spinel Na2MoO4 by DFT (LDA) => electronic dielectric constant 3.03
NaBH4 (space group P42/nmc) by vdW-DF-cx => unit cell dimension a 4.323 Å, lattice constant c 5.870 Å [experiment: a = 4.354, c = 5.907 Å (tetragonal, 78 K, body-centred cell, X-ray diffraction)]
calcium ferrite-type SrIn2O4 by MS2 => ΔH_f -2.00 eV per atom
Pb5S2I6 (space group C2/m) by PBE+D3 => unit cell dimension a 14.309 Å, lattice constant b 4.436 Å, lattice constant c 14.609 Å, lattice parameter β 97.93 ° [experiment: a = 14.338, b = 4.437, c = 14.552 Å (single crystal, single-crystal X-ray diffraction, on the paper's own axes)]